orthorhombic CrInO3 (space group #33), (100)-plane biaxial strain: +0.8% by PW91 → reciprocal of the direction-averaged inverse hole effective mass 2.337 m_e, largest single-site spin moment (m_max) 2.774 μB; vs observed: unstrained CrInO3 (Pnma): ordered moment = 2.5 μB (for Cr, 1.5 K, neutron powder diffraction)
orthorhombic TiSnPb2O6 (space group #25), shear strain of +2.25% between the [100] and [001] directions by DFT (PBE) (remark: doubtful) → reciprocal of the direction-averaged inverse hole effective mass 0.691 m_e